First-principles data

GaCu₆Ti [P4/mmm, No. 123] by DFT (PBE) → density of states within about 0.4 eV of the Fermi level 0.654 states/eV per atom
Cr₂BaAs₂ [I4/mmm, No. 139] by DFT (PBEsol) (remark: not the ground state) → lattice constant a 4.005 Å, lattice constant c 12.89 Å, density 6.285 g/cm³, mean distance to the nearest neighbour 2.609 Å, shortest distance between two atoms 2.412 Å; vs experiment: a = 3.963, c = 13.6 Å (tetragonal ThCr2Si2 type, literature experimental lattice parameter)
GeSi11 [P-4m2], neutral Ge vacancy, 48-atom cell by DFT (PBEsol) → net spin moment of the cell 0.048 μB, largest spin moment on one atom 0.003 μB
beta-AuSe [C2/m], (010) surface, 7.5 Å film by DFT (PBE) → density of states within about 0.2 eV of the Fermi level 0.489 states/eV per atom
ordered Ta₀.₂₅Nb₀.₇₅N [C2, No. 5] by r2SCAN meta-GGA → volume 11 Å³/atom
MoW₂S₆, neutral vacant W site (VW) (site 2 of 2) in a sheet, supercell size: 27 atoms by DFT (PBE) → work function 5.5 eV
L12-ordered AgAu₃ by r2SCAN meta-GGA → lattice constant a 4.120 Å
β-Si₃N₄, N-site C (CN) (site 1 of 2), site fraction 1/16 by vdW-DF-cx → net spin moment of the cell 1 μB, largest spin moment on one atom 0.353 μB
KSbS₂ [C2/c, No. 15], (0 0 1) face, 5.8 Å thick film by r2SCAN meta-GGA → electron affinity 3.3 eV
VTiC₂ [P4/mmm, No. 123], neutral vacant C site (Va_C) (next to 4 Ti and 2 V), supercell size: 32 atoms by DFT (PBEsol) → density of states within about 0.4 eV of the Fermi level 0.385 states/eV per atom
SnZrTe₄ [P3̄m1, No. 164] by PBE+D3(BJ) → lattice constant a 3.999 Å, lattice constant c 12.96 Å
GaSc₂Y₃N₆ [P3m1, No. 156], neutral Ga-on-Sc antisite defect (GaSc) (site 1 of 2), 36-atom simulation cell, with respect to the elemental phases by DFT (PBEsol) → formation energy 4.3 eV
VTi₃O₈ [C2/m, No. 12] by DFT (PBEsol) → largest spin moment on one atom 0.658 μB
Zr₂CSi [Pmc2₁, No. 26], neutral C-on-Si antisite defect (CSi), 32-atom simulation cell, with respect to the elemental phases by DFT (PBEsol) → formation energy 1.0 eV
ordered InAs₀.₅Sb₀.₅ [P3m1, No. 156] by HSE06 hybrid DFT → theoretical gap between filled and empty levels 0.195 eV
KO₃Br [R3m, No. 160], (112̄0) face, 5.9 Å thick film by WC (remark: doubtful: it includes the strain energy of another functional's geometry) → surface energy 0.1 J/m2